Within vdW-DF2, Sc4HfCd (P4/mmm) is found to have an atomic volume of 24.1 Å^3/atom. tetragonal NiAuSn (#139) (uniaxial strain ε = +1.5% along [100]) was studied in HSE06 hybrid DFT, where its atomic volume equals 17.3 Å^3/atom. trigonal In$_2$Ga$_2$PAs$_3$ (#156) was studied in r2SCAN meta-GGA, where its atomic volume equals 24.9 Å^3/atom. tetragonal Pb$_2$CuAuO$_4$ (#123) was studied in HSE06 hybrid DFT, where its atomic volume equals 15.3 Å^3/atom. MoPtNi2 (I-4m2) was studied in DFT (PBEsol), where its atomic volume equals 12.7 Å^3/atom. Within Stillinger-Weber (force field), monoclinic CdZn$_2$SSe$_2$ (#8) (uniaxial strain ε = +1% along [100]) is found to have an atomic volume of 23.5 Å^3/atom. rhombohedral CuInAl$_3$GaSe$_8$ (#160) was studied in DFT (PBEsol), where its atomic volume equals 21.7 Å^3/atom. Within r2SCAN meta-GGA, BaCuIn (P-6m2) is found to have an atomic volume of 30.0 Å^3/atom. trigonal In$_4$B$_2$P$_3$As$_3$ (#156) (under 4 GPa) was studied in r2SCAN+rVV10, where its atomic volume equals 20.9 Å^3/atom. Within DFT (PBEsol), tetragonal SrPtSi$_3$ (#107) (under 5 GPa) is found to have an atomic volume of 17.4 Å^3/atom. rhombohedral CsRb$_2$BiF$_6$ (#146) was studied in PBEsol+D3, where its atomic volume equals 21.5 Å^3/atom. Within SCAN+rVV10, trigonal GeSi$_5$ (#156) (under biaxial strain of -1.5% in the (0001) plane) is found to have an atomic volume of 19.8 Å^3/atom. rhombohedral barium sulphide (#160) was studied in DFT (PBEsol), where its atomic volume equals 31.5 Å^3/atom. In the lab, BaS (Fm-3m) shows a volume of 32.58 Å³/atom (diffraction). Pb6HfO8 (Fm-3m) was studied in r2SCAN+rVV10, where its atomic volume equals 17.8 Å^3/atom. Within DFT (PBEsol), orthorhombic GeAl$_2$O$_4$ (#40) is found to have an atomic volume of 13.7 Å^3/atom. Hf2CSb (R-3m) was studied in DFT (PBEsol), where its atomic volume equals 17.2 Å^3/atom.